According to HSE06, a Zn-for-Hg substitution (site 2 of 2) in CdHg2Se3 (space group #9) (1 out of 12) has a calculated maximum gap around the Fermi energy of 0.469 eV and a calculated E_LUMO − E_HOMO of 0.469 eV.
At the optB88-vdW level, Sr8AuAs5 (space group I-4) shows a calculated maximum gap around the Fermi energy of 0.976 eV and a calculated E_LUMO − E_HOMO of 0.976 eV.
According to r2SCANh, BrCoSe (space group #2) has a calculated maximum gap around the Fermi energy of 1.740 eV and a calculated E_LUMO − E_HOMO of 1.740 eV.
According to SOGGA, Al2Ga3InP6 (space group #21) has a calculated maximum gap around the Fermi energy of 1.419 eV and a calculated E_LUMO − E_HOMO of 1.419 eV.
According to SCAN0, Mg3HgS4 (space group Cmmm) has a calculated maximum gap around the Fermi energy of 1.956 eV and a calculated E_LUMO − E_HOMO of 1.956 eV.
According to HSE06, AlAs2In2P (space group #156) has a calculated maximum gap around the Fermi energy of 1.172 eV and a calculated E_LUMO − E_HOMO of 1.172 eV.
According to HSE06, a Mg-for-Sb substitution in Cl6K2SbTl (space group #146) (1 out of 4) has a calculated maximum gap around the Fermi energy of 3.012 eV and a calculated E_LUMO − E_HOMO of 0.000 eV.
In the lab, undoped MgSe (zincblende, F-43m) shows a band gap of 4.0 eV. According to HSE06, a Nb-for-Mg substitution in NaCl-type MgSe (1 out of 16) (remark: doubtful) has a calculated maximum gap around the Fermi energy of 1.248 eV.
In the lab, Ga0.25Al0.75As (alloy, F-43m) shows a band gap of 2.0 eV (300 K, indirect, Schottky barrier photoresponse). According to HSE06, GaAl3As4 (space group R3m) has a calculated maximum gap around the Fermi energy of 1.912 eV and a calculated E_LUMO − E_HOMO of 1.912 eV.
At the PBEsol level, a neutral Se vacancy (6-fold site) in a sheet of Bi2SSe2 (35-atom cell) shows a calculated maximum gap around the Fermi energy of 0.655 eV and a calculated E_LUMO − E_HOMO of 0.655 eV.
At the HSE06 level, Ge substituting for N in LiBeN (space group P21/c) (1 in 16) shows a calculated maximum gap around the Fermi energy of 1.270 eV, a calculated E_LUMO − E_HOMO of 1.270 eV, a total spin moment m_s of the cell of 1 μB and a largest single-site spin moment (m_max) of 0.183 μB.
At the HSE06 level, Ba8AgAs5 (space group I-4) shows a calculated maximum gap around the Fermi energy of 1.536 eV and a calculated E_LUMO − E_HOMO of 1.536 eV.
At the evGW@r2SCAN level, tetragonal O4SrW shows a calculated maximum gap around the Fermi energy of 7.776 eV and a calculated E_LUMO − E_HOMO of 7.776 eV.
At the LDA level, a Bi-for-Sn substitution in Ga2MgN4Sn (space group #121) (1 out of 4) shows a calculated maximum gap around the Fermi energy of 0.735 eV and a calculated E_LUMO − E_HOMO of 0.000 eV.
At the r2SCAN level, a N-for-S substitution (site 2 of 5) in CdS5Se3Zn7 (space group #156) (1 out of 15) shows a calculated maximum gap around the Fermi energy of 1.885 eV and a calculated E_LUMO − E_HOMO of 0.000 eV.
At the HSEsol level, As2InK2Na (space group #15) shows a calculated maximum gap around the Fermi energy of 1.277 eV and a calculated E_LUMO − E_HOMO of 1.277 eV.
According to r2SCAN+rVV10, a Co-for-Al substitution in Al6Ge5 (space group #167) (1 out of 24) has a calculated maximum gap around the Fermi energy of 0.229 eV and a calculated E_LUMO − E_HOMO of 0.000 eV.
According to r2SCAN, neutral Li at an interstitial site in Cl6K2SnSr (space group #146) (30-atom supercell) has a calculated maximum gap around the Fermi energy of 1.853 eV and a calculated E_LUMO − E_HOMO of 1.353 eV.
According to DD-r2SCANH, BaZn2Si2O7 (space group Cmcm) has a calculated maximum gap around the Fermi energy of 7.225 eV and a calculated E_LUMO − E_HOMO of 7.225 eV.
According to DD-r2SCANH, an In-for-Sn substitution in I6SnSr2 (space group #166) (1 out of 4) (remark: doubtful) has a calculated maximum gap around the Fermi energy of 1.202 eV and a total spin moment m_s of the cell of 1 μB.
In experiments on undoped Ge2In2O7 (C2/m), the band gap is 4.43 eV. According to HSE06, a Te-for-O substitution (2-fold site) in pyrochlore Ge2In2O7 (1 out of 28) has a calculated maximum gap around the Fermi energy of 1.108 eV and a calculated E_LUMO − E_HOMO of 1.108 eV.
At the HSE06 level, a Hg-for-Zn substitution in Ag2I4Zn (space group #31) (1 out of 4) shows a calculated maximum gap around the Fermi energy of 2.848 eV and a calculated E_LUMO − E_HOMO of 2.848 eV.
At the optB86b-vdW level, an In-for-Sn substitution in O5SnW (space group #5) (1 out of 4) shows a calculated maximum gap around the Fermi energy of 2.170 eV and a calculated E_LUMO − E_HOMO of 0.025 eV.
At the DD-r2SCANH level, a neutral Ge-on-Si antisite (site 4 of 7) in Ge3Si7Sn2 (space group #6) (24-atom supercell) shows a calculated maximum gap around the Fermi energy of 0.784 eV and a calculated E_LUMO − E_HOMO of 0.784 eV.
Measurements on undoped O3SnSr (Pnma) find a band gap of 4.16 eV. At the HISS level, a S-for-O substitution (3-fold site) in O3SnSr (space group #74) (S doping level: 16.7%) shows a calculated maximum gap around the Fermi energy of 3.010 eV and a calculated E_LUMO − E_HOMO of 3.010 eV.
Experiment gives AgInTe2 (I-42d) a band gap of 0.96 eV. According to DD-RSH-CAM, AgInTe2 (space group #33) has a calculated maximum gap around the Fermi energy of 1.229 eV and a calculated E_LUMO − E_HOMO of 1.229 eV.
At the HSE06 level, a Zn-for-Ta substitution in fergusonite LuO4Ta (space group #15) (1 out of 4) shows a calculated maximum gap around the Fermi energy of 3.212 eV, a calculated E_LUMO − E_HOMO of 0.606 eV, a total spin moment m_s of the cell of 3 μB and a largest single-site spin moment (m_max) of 0.732 μB.
At the HSE06 level, a neutral Hg-on-Zn antisite (next to 3 S and 1 Se) in HgSSe2Zn2 (space group #156) (24-atom supercell) shows a calculated maximum gap around the Fermi energy of 0.894 eV and a calculated E_LUMO − E_HOMO of 0.894 eV.
Experiment gives undoped CuGaTe2 (chalcopyrite, I-42d) a band gap of 1.2 eV (300 K). At the r2SCAN level, a Hf-for-Ga substitution in chalcopyrite CuGaTe2 (1 out of 8) shows a calculated maximum gap around the Fermi energy of 0.573 eV and a calculated E_LUMO − E_HOMO of 0.046 eV.
At the HSE06 level, S2SeTeZn4 (space group #82) shows a calculated maximum gap around the Fermi energy of 2.560 eV and a calculated E_LUMO − E_HOMO of 2.560 eV.
At the GAM level, a P-for-N substitution (6-fold site) in BFN2Sr2 (space group #62) (1 out of 16) shows a calculated maximum gap around the Fermi energy of 2.552 eV and a calculated E_LUMO − E_HOMO of 2.552 eV.
According to HISS+SOC, a neutral Zn-on-Cd antisite in Cd2HgS4Zn (space group #25) (32-atom supercell) has a calculated maximum gap around the Fermi energy of 2.166 eV and a calculated E_LUMO − E_HOMO of 2.166 eV.